First-principles data

Formula, Space group, Case, Method, Remark, Calculated band gap E_g [eV], experiment
ScTiW, "Imma, orthorhombic", -, vdW-DF3-opt2, -, 0.00, -
KSrAs, "F-43m, cubic", same cell size and shape as KSrP, HSE06, -, 1.86, -
Sc6O, P-31m, -3% uniaxial strain along [0001], HSE06, -, 0.00, -
ilmenite NiTiO3, -, -1% uniaxial deformation along [0001], B3LYP, "not the ground state; doubtful: the step to a band edge, which was taken from another method's bands, may not hold here", 4.16, -
half-Heusler LaPdBi, -, -, B3LYP, -, 0.96, "band gap 0.05 eV (polycrystal, thermal activation of resistivity above room temperature)"
LaBiCu2O2Te2, "P4mm, tetragonal", -, PBEsol, doubtful: the gap is so narrow that the bands may be crossed or inverted, 0.07, -
ordered CdSe0.6Te0.4, "Imm2, orthorhombic", -, SOGGA11-X, -, 2.65, "CdSe0.6Te0.4 (hexagonal, P63mc): band gap 1.55 eV (film, optical absorption)"
Ti4IrPt, "P4/mmm, tetragonal", -, HSE06, -, 0.00, -
BaTa2O6, "P-31m, trigonal", -3% biaxial strain parallel to (11-20), HISS, -, 6.72, unstrained BaTa2O6 (orthorhombic): band gap 4.1 eV
Mg4Mn4SiGe3, I4mm, -, PBEsol+DMFT, -, 0.00, -
Ge, "P4_32_12, tetragonal", +3% biaxial strain parallel to (001), GFN1-xTB (tight binding), -, 0.32, -
delafossite LaCuO2, "R-3m, rhombohedral", "+2.4% (0001) biaxial strain, out-of-plane dimension fixed", r2SCAN, -, 2.62, -
MnAl2Te4, "I-42m, tetragonal", "[001], [110] shear strain component = +3.38%", GW (G0W0@r2SCAN), -, 2.44, -
VZn3Cu2, "P4/mmm, tetragonal", -, LDA, -, 0.00, -
alpha-Pt2Si, -, "+2.4% (100) biaxial strain, out-of-plane dimension fixed", HSE06, -, 0.00, -
MoF3, "C2/m, monoclinic", -, vdW-DF-cx, -, 0.74, -
CaAg2GeS4, I222, -0.75% uniaxial strain along [100], evGW0@r2SCAN, -, 1.59, -
D019 Fe3Ga, -, -, HISS, -, 0.00, -
Ti2Rh2AsP, P-4m2, on the lattice of Zr2Rh2AsP, PBEsol, -, 0.76, -
GeSi2C3, "Cm, monoclinic", +1% biaxial strain parallel to (001), r2SCAN, -, 0.87, -
SnGe2C, "R3m, rhombohedral", external pressure of 4 GPa, PBEsol, -, 0.00, -
Hf4N2AsTe, "P-6m2, hexagonal", same cell size and shape as Hf4C2AsTe, WC, -, 0.00, -
MgCdHgZnS4, "Pm, monoclinic", -, evGW0@r2SCAN, -, 2.49, -
Mo2Ag2Cu, "I4mm, tetragonal", external pressure of 4 GPa, HSE12s+SOC, -, 0.00, -